Computed values

| Compound | Space group | Case | Method | Remark | Result | experiment |
|---|---|---|---|---|---|---|
| Li2NiZrO4 | C2/m | -0.8% uniaxial strain along [010] | DFT-PBE | - | magnetic moment per atom 0.25 Bohr magnetons per atom | - |
| NbW<sub>2</sub>MoSe<sub>8</sub> | Pmm2, orthorhombic | [001] axis strained uniaxially by -3.6% | PBE+D3(BJ) | - | cell volume per atom 19.6 Å^3/atom | - |
| Ga<sub>5</sub>Al<sub>3</sub>As<sub>2</sub>Sb<sub>6</sub> | Pm, monoclinic | - | PET-OMat-S+D3(BJ) (machine-learned potential) | - | incompressibility 54 GPa | - |
| L12 Fe<sub>3</sub>Pt | - | biaxially strained by +2.4% in the (001) plane, cell otherwise fixed | MACE-MPA-0 (machine-learned potential) | - | ΔE vs. the undeformed cell 15.89 meV per atom; direction-averaged in-plane stress σ<sub>ip</sub> (positive for tension) 7.899 GPa | - |
| Bi<sub>2</sub>Te<sub>3</sub> | - | two-dimensional structure, strained +0.75% along both in-plane axes | DFT (r2SCAN) | without LO-TO splitting | top zone-centre optical mode 144 1/cm | - |
| Sc<sub>6</sub>AlN<sub>7</sub> | Immm, orthorhombic | - | DFT-PBE | - | E<sub>form</sub> -1.77 eV per atom | - |
| CdSnGa<sub>4</sub>O<sub>8</sub> | F-43m, cubic | - | GFN1-xTB (tight binding) | without LO-TO splitting | top zone-centre optical mode 678 1/cm | - |
| Si<sub>2</sub>CGe | Cm, monoclinic | [100] axis strained uniaxially by -1.2% | PET-OMAD-S (machine-learned potential) | - | ΔE vs. the undeformed cell 1.434 meV per atom; uniaxial stress (+ tensile, − compressive) -2.498 GPa | - |
| CoNiGeSi | Pmc21 | -2.25% biaxial strain in the (100) plane | DFT (r2SCAN) | - | mean density of states in a window of roughly ±0.2 eV centred on E<sub>F</sub> 0.217 states/eV per atom; ΔE vs. the undeformed cell 5.928 meV per atom; direction-averaged in-plane stress σ<sub>ip</sub> (positive for tension) -4.039 GPa | - |
| ZrBr3 | P63/mcm | +2.4% biaxial strain in the (11-20) plane | r2SCAN+D3(BJ) | - | lattice parameter a 6.874 Å; c-axis length 6.352 Å; crystal density 4.300 g/cm³; average nearest-neighbor distance 2.703 Å; shortest Zr–X distance (X in the first shell) 2.701 Å; maximum first-shell Zr–neighbour separation r<sub>max</sub> 2.705 Å | unstrained ZrBr3 (hexagonal, P63/mcm): a = 6.75, c = 6.31 Å (X-ray powder diffraction), density 4.52 g/cm³ |
| AuIn<sub>8</sub>Sb | C222, orthorhombic | - | PET-OMat-S (machine-learned potential) | - | E<sub>form</sub> -0.07 eV per atom | - |
| In<sub>4</sub>SbAs<sub>2</sub>P | P-42m, tetragonal | under biaxial strain of -1% in the (110) plane | DFT-PBEsol | - | calculated bandgap 0.00 eV | - |
| Ca<sub>2</sub>TiMnO<sub>6</sub> | Fm-3m, cubic | in the Sr<sub>2</sub>TiMnO<sub>6</sub> lattice | PBEsol+U | - | maximum local spin moment 2.920 μ_B | - |
| SnZr<sub>2</sub>NbO<sub>8</sub> | P-4m2, tetragonal | - | MACE-MPA-0 (machine-learned potential) | - | E<sub>form</sub> -2.79 eV per atom | - |
| CdSb-type ZnSb | - | [100] axis strained uniaxially by -1% | DFT-PBEsol | - | cell volume per atom 23.6 Å^3/atom | unstrained ZnSb (Pbca): volume 24.41 Å³/atom (diffraction) |
| NaLiPd<sub>6</sub> | C2/m, monoclinic | under biaxial strain of +2% in the (001) plane | DFT (r2SCAN) | - | lattice parameter a 9.045 Å; b 3.962 Å; c-axis length 7.567 Å; crystal density 9.099 g/cm³; average nearest-neighbor distance 2.692 Å; shortest Li–X distance (X in the first shell) 2.663 Å | - |
| wurtzite InSb | - | under biaxial strain of +1% in the (11-20) plane | DFT (LDA) | - | cell volume per atom 34.1 Å^3/atom | unstrained InSb (F-43m): volume 34.12 Å³/atom (diffraction) |
| HfZr<sub>3</sub>AlN<sub>3</sub> | P-6m2, hexagonal | - | DFT-PBEsol | - | mean density of states in a window of roughly ±0.4 eV centred on E<sub>F</sub> 0.250 states/eV per atom | - |
| HfRuN<sub>2</sub> | P-6m2, hexagonal | - | DFT-PBE | - | crystal density 11.45 g/cm³; average nearest-neighbor distance 2.241 Å; lattice parameter a 3.030 Å; c-axis length 5.614 Å; average distance from the Ru site to its 6 nearest neighbors 2.239 Å | - |
| Nb<sub>4</sub>AsP<sub>3</sub> | C2, monoclinic | under biaxial strain of -0.8% in the (001) plane | SevenNet-0 (machine-learned potential) | - | ΔE vs. the undeformed cell 1.789 meV per atom; direction-averaged in-plane stress σ<sub>ip</sub> (positive for tension) -2.176 GPa | - |
| wurtzite InN | P63mc | - | DFT-PBEsol | doubtful | polycrystalline shear modulus in the Voigt-Reuss-Hill approximation 53.07 GPa; E<sub>VRH</sub> 140.8 GPa; elastic stiffness c11 213.0 GPa; elastic stiffness c12 107.7 GPa; elastic stiffness c13 88.36 GPa; elastic stiffness c33 221.7 GPa | C12 104 GPa (wurtzite, 300 K); InN (P63mc): C11 225 GPa (film, grazing-incidence inelastic x-ray scattering), C13 108 GPa (film, grazing-incidence inelastic x-ray scattering), C33 265 GPa (film, grazing-incidence inelastic x-ray scattering) |
| LiPt<sub>2</sub>Sn | P6<sub>3</sub>/mmc, hexagonal | under biaxial strain of +0.75% in the (0001) plane | DFT-PBE | doubtful | mean density of states in a window of roughly ±0.2 eV centred on E<sub>F</sub> 0.404 states/eV per atom | - |
| SnSSe | - | two-dimensional structure | RPBE | - | lowest optical phonon frequency at Γ (imaginary shown as negative) 129.8 1/cm | - |
| MgCd2HgS4 | Cm | - | DFT-PBEsol | - | cell volume per atom 24.4 Å^3/atom | - |
| 2H-AlP | - | - | DFT-PBEsol | without LO-TO splitting | top zone-centre optical mode 433 1/cm | - |
| Cs<sub>2</sub>Nb<sub>2</sub>I<sub>3</sub>Br<sub>3</sub> | Amm2, orthorhombic | under biaxial strain of +1% in the (001) plane | HSE06@PBE | - | calculated E<sub>g</sub>^dir 1.633 eV | - |
| tetradymite-type Sb2SeTe2 | R-3m | +1.5% biaxial strain in the (0001) plane, other dimensions held | DFT (LDA) | - | ΔE vs. the undeformed cell 5.089 meV per atom; direction-averaged in-plane stress σ<sub>ip</sub> (positive for tension) 1.778 GPa | - |
| Hf2ZrTiO8 | P-42m | -1.5% biaxial strain in the (001) plane | hybrid DFT (HSE06) | - | calculated bandgap 5.14 eV | - |
| cubic BaZrO<sub>3</sub> | Pm-3m, cubic | under biaxial strain of +1.5% in the (001) plane | MACE-MPA-0 (machine-learned potential) | without LO-TO splitting | top zone-centre optical mode 487 1/cm | unstrained BaZrO3 (cubic perovskite, Pm-3m): highest zone-centre phonon 520 cm⁻¹ (ceramic, IR spectroscopy) |
| Li<sub>2</sub>ZnTiH<sub>8</sub> | P-1, triclinic | [001] axis strained uniaxially by -3% | DFT-PBEsol | doubtful | CBM effective mass 1.61 m0 | - |
| L12 ScGa<sub>3</sub> | Pm-3m, cubic | - | DFT-PBEsol | doubtful | mean Fermi speed 6.177 10⁵ m/s | - |
| NbP | P-6m2, hexagonal | in the MoP lattice | DFT-PBEsol | - | elastic Debye temperature θ<sub>D</sub> 589.2 K | - |